Simulation summary

| compound | space group | case | functional | computed smallest direct gap [eV] | lab value |
|---|---|---|---|---|---|
| BaMgMoWO8 | I-4, No. 82 | - | HSE06 | 4.705 | - |
| GaAl2N3 | Immm, No. 71 | ε_[100] = -0.8%, uniaxial | PBEsol | 2.841 | GaAl2N3 (alloy, P63mc): band gap = 4.87 eV (film, optical transmittance and reflectance) |
| Na2La2Ti3O10 | I4/mmm, No. 139 | - | PBEsol | 2.239 | band gap = 3.5 eV (powder) |
| Zn2SSe | P3m1, No. 156 | - | HSE06@PBE | 2.522 | - |
| LiBGeO4 | I-4, No. 82 | - | HSE06@PBE | 6.911 | - |
| MoSeTe | P-3m1 | +2% biaxial strain in the (0001) plane | HSE06@PBE | 1.629 | - |
| TiGeO4 | Cmmm, No. 65 | (001) in-plane biaxial strain of +1.6%, no out-of-plane cell relaxation | GW (G0W0@PBE) | 2.702 | - |
| wurtzite GaN | P63mc | -0.75% biaxial strain in the (0001) plane | PBEsol | 1.932 | unstrained GaN (P63mc): band gap = 3.42 eV (direct) |